First-principles data

| formula | symmetry | system | functional | remark | result | expt. |
|---|---|---|---|---|---|---|
| VGaO3 | P63/mmc | (10-10) surface, 5.5 Å film | HSE06 | - | ionization energy 6.2 eV | - |
| HfZrV4 | F-43m | neutral Hf vacancy, 24-atom cell, from the pure elements | r²SCAN | - | energy of formation 2.8 eV | - |
| ScRhNiZn | F-43m | neutral Rh-on-Sc antisite, 32-atom cell, from the pure elements | PBEsol | - | energy of formation 2.1 eV | - |
| tetragonal ZnHgC4N4Se4 | I-4 | Si at the C position, 1 in every 8 substituted | r²SCAN | - | substitution energy E_sub 0.9 eV | - |
| Mo3Pt5 | Cmmm | - | PET-OMAD-S (machine-learned potential) | - | volume 15 Å³/atom | - |
| orthorhombic ZnAg2Ca3 | Cmmm | - | PET-OMat-S (machine-learned potential) | - | wavenumber of the lowest-lying optical phonon at the Brillouin zone centre (negative if imaginary) 38.93 cm^-1 | - |
| trigonal Ga2InN2As | P3m1 | - | SevenNet-l3i5 (machine-learned potential) | - | K0 91 GPa | - |
| monoclinic K4RbF5 | C2/m | - | r²SCAN | - | theoretical bandgap 6.8 eV | - |
| Co5Pd3 | P3m1 | (11-20) surface, 6.5 Å film | HSE06 | doubtful: it includes the strain energy of another functional's geometry | surface energy σ 1.5 J/m^2 | - |
| AlB2 | - | (10-11) film, about 10 Å thick | LDA | - | electronic DOS in a window of about ±0.2 eV centered on the Fermi energy 0.100 states/eV per atom | - |
| VCr3 | Cmcm | (110) surface, 9.3 Å film | r²SCAN | - | electron work function 4.0 eV | - |
| orthorhombic Al3Cu2NiScY2 | Amm2 | neutral Cu-site vacancy, 36-atom host supercell | r²SCAN+rVV10+SOC | - | electronic DOS in a window of about ±0.4 eV centered on the Fermi energy 0.676 states/eV per atom | - |
| hexagonal SnCa3 | P63/mmc | neutral Ca-on-Sn antisite defect, 24-atom supercell, Sn-rich conditions | r²SCAN | - | energy of formation 4.9 eV | - |
| NaTl2MnCl6 | I4/m | neutral Tl interstitial, 30-atom cell | PBEsol | - | total spin moment per cell 13 μB; largest local magnetic moment (spin contribution) 4.163 μB | - |
| LiLa2RuO6 | P21/c | - | PBEsol | not the ground state | largest local magnetic moment (spin contribution) 1.592 μB | ordered moment 2.2 μB (for Ru, give or take 0.2, by neutron diffraction) |
| tetragonal Pt14FeTa | P4/mmm | neutral Fe-on-Pt antisite defect (site 3 of 5), 32 atoms per supercell, pure elements as reference | r²SCAN | - | energy of formation -0.5 eV | - |
| tetragonal RhMnAsO | P4/nmm | neutral interstitial N atom, 32-atom host supercell | PBEsol | - | electronic DOS in a window of about ±0.4 eV centered on the Fermi energy 0.336 states/eV per atom; DOS spin polarization near EF 12.37 %; total spin moment per cell 4.355 μB; largest local magnetic moment (spin contribution) 3.766 μB | - |
| Ti5Ta5Si6 | Amm2 | neutral Ti vacancy (8-fold site), 32-atom cell | r²SCAN | - | electronic DOS in a window of about ±0.4 eV centered on the Fermi energy 0.665 states/eV per atom | - |
| tetragonal Ag3Ti2 | P4/nmm | - | r²SCAN | - | lattice parameter a 3.338 Å; lattice constant c 15.18 Å; calculated density 8.239 g cm⁻³; ⟨dNN⟩ 2.798 Å; shortest nearest-neighbor distance 2.793 Å | - |
| tetragonal In4NPAs2 | P-42m | - | PBEsol | - | electronic DOS in a window of about ±0.4 eV centered on the Fermi energy 0.172 states/eV per atom | - |
| orthorhombic RhMoTi3 | Cmcm | (001) slab, 6.6 Å slab | vdW-DF-C09 | - | electron work function 4.1 eV | - |
| tetragonal Cu2Sr2SSeF2 | P4mm | neutral Cu-on-Se antisite defect, 32-atom host supercell | r²SCAN | doubtful | total spin moment per cell 1 μB | - |
| orthorhombic Cu2La2O5 | Pbam | As at the Cu position, 1 in every 8 substituted | optB88-vdW | - | electronic DOS in a window of about ±0.4 eV centered on the Fermi energy 0.198 states/eV per atom | - |
| tetragonal Sc5SbTe4 | I4/m | - | PBEsol | - | formation energy -1.1 eV per atom | - |
| orthorhombic GaInAg2Sr | Imm2 | (010) slab, 8.9 Å slab | vdW-DF-C09 | doubtful | electronic DOS in a window of about ±0.2 eV centered on the Fermi energy 0.394 states/eV per atom | - |
| rhombohedral AlZnSrBa | R3m | La at the Sr position, 1 in every 7 substituted | HSE06 | - | electronic DOS in a window of about ±0.4 eV centered on the Fermi energy 0.786 states/eV per atom | - |
| rhombohedral Sc4YMgSe8 | R3m | neutral Se-site vacancy (next to 4 Sc), 28 atoms per supercell, pure elements as reference | LDA | doubtful: it includes the strain energy of another functional's geometry | energy of formation 4.8 eV | - |
| L12 PdFe3 | - | - | PBEsol | - | volume 12 Å³/atom | volume 13.91 Å³/atom (diffraction) |
| tetragonal Cu5Pd4 | I4/mmm | (110) slab, 17.0 Å slab | r²SCAN | - | electronic DOS in a window of about ±0.2 eV centered on the Fermi energy 0.490 states/eV per atom | - |
| β-CrRbCl3 | C2/m | (110) slab, 12.0 Å slab | GAM | not the ground state | largest local magnetic moment (spin contribution) 3.796 μB | - |
| orthorhombic Pd2Se3 | Cmcm | free-standing 2D crystal, 3-layer slab | revTPSS | - | ionization energy 4.7 eV | - |
| Co2Pt | I41/amd | (001) surface, 16.4 Å film | PBEsol | - | surface energy σ 2.4 J/m^2 | - |